Calculated properties

Crystal & Space group & System & Functional & Remark & Result & experiment \\
\hline
Rh$_7$B$_3$ & P6$_3$mc & - & DFT-r2SCAN & - & density 10.78 g/cm³; energy above competing phases 19 meV/atom; cohesive energy 5.93 eV/atom; states at Fermi level 0.96 per eV per atom & density 10.823 g/cm³ (X-ray) \\
Ba$_3$ScTe$_5$ & P6$_3$/mcm & (10-11) facet & r2SCAN+rVV10 & - & surface energy 0.60 J/m² & - \\
bismuth trichloride & R-3 & (0001) facet & HSE06, with the vacuum from r2SCAN+rVV10 & - & ionisation energy by HSE06 8.23 eV; electron affinity by HSE06 at the most stable face 4.21 eV & - \\
Si: the Si(001) surface with 1 Br, 1 Cl, 1 Si and 1 H added, structure 6e0ccf & - & - & our DFT code (PBEsol) & - & energy from the start -0.75 eV & - \\
melilite-type strontium zinc silicate & - & - & DFT-r2SCAN & - & volume 13.8 Å³ per atom & - \\
CrTiO5 & P4/n & (100) surface, no spin & r2SCAN+rVV10 & - & ionization potential 7.64 eV & - \\
Pb$_2$Sn(PO$_4$)$_2$ & C2/c & - & vdW-DF3-opt2 & - & density 6.67 g/cm³; energy above competing phases 20 meV/atom & - \\
GaAl$_3$O$_6$ & Cm & - & DFT-r2SCAN & - & formation energy -2.99 eV per atom & - \\
LiCuSnF$_6$ & P312 & - & DFT-r2SCAN & - & net magnetic moment 0.00 μB per atom & - \\
MoSe$_2$ doped to 10^20.7 cm⁻³ with niobium and grown at 700 °C with the anion chemical potential a fraction 0.6 of the way from the anion-poor to the anion-rich limit & - & - & VASP (PBEsol with hybrid band edges) & - & log10 of the holes per cm³ 20.70; acceptor level 0.147 eV; log10 of the solubility per cm³ 20.44; supersaturation 0.196 eV & - \\
HoNiGa$_4$ & Cmcm & - & DFT-r2SCAN & - & formation energy -0.57 eV per atom & - \\
Na3Li(CO3)2 & C2/m & - & DFT-r2SCAN & without LO-TO splitting & highest zone-center phonon frequency 1449 cm⁻¹ & - \\
BaSO4 & R3m & - & DFT-r2SCAN & - & formation energy -2.37 eV per atom & BaSO4 (barite, Pnma): formation enthalpy -1465 kJ/mol (298 K) \\
4H-SiC crystal grown at 1425 °C (anion share 0.3) with Ga incorporated at 10^17 cm⁻³ & - & - & our DFT code (r2SCAN) & - & log10 of the holes per cm³ 16.60; log10 of the solubility per cm³ 18.24; supersaturation -0.582 eV & - \\
TaVO$_5$ & P2$_1$/c & H at an interstitial site & the study of a defect (r2SCAN+rVV10, against HSE06's band edges, with one trapped carrier's self-interaction removed) & - & defect's formation energy in mid-gap, under the growth that favours it -0.77 eV & - \\
TlCu$_3$Se$_2$ & C2/m & - & DFT-HSE06 & - & calculated band gap 0.76 eV & - \\
diamond (C) synthesized at 900 °C with beryllium doping at a level of 10^19 cm⁻³ & - & - & our DFT code (r2SCAN) & an upper limit & log10 of the compensating charge per cm³ 12; log10 of the solubility per cm³ 10.00 & - \\
SnS doped to 10^19.95 cm⁻³ with sodium and grown at 700 °C with the anion chemical potential a fraction 1 of the way from the anion-poor to the anion-rich limit & - & - & HSE (33% exact exchange) defect energies in mass action & - & log10 of the holes per cm³ 20.01; log10 of the compensating charge per cm³ 16.61; supersaturation -0.112 eV & - \\
ScNiGa$_4$H & Cmcm & spin polarisation off & DFT-r2SCAN & - & volume 14.2 Å³ per atom & - \\
BiNpO & P4/nmm & - & DFT-r2SCAN & - & density 11.10 g/cm³; energy above competing phases 51 meV/atom; cohesive energy 5.26 eV/atom; states at Fermi level 0.21 per eV per atom & - \\
PbZnF$_6$ & R-3 & - & DFT-r2SCAN & - & net magnetic moment 0.00 μB per atom & - \\
LiRaAl4O6N & P63mc & - & DFT-r2SCAN & - & density 4.73 g/cm³; energy above competing phases 47 meV/atom; cohesive energy 5.91 eV/atom & - \\
CdSb2O6 & P-31m & - & r2SCAN+rVV10 & - & formation energy -1.60 eV per atom & - \\
cadmium(II) fluoride & P-3m1 & - & r2SCAN+rVV10 & - & volume 13.9 Å³ per atom & CdF2 (Fm-3m): volume 13.03 Å³/atom (diffraction) \\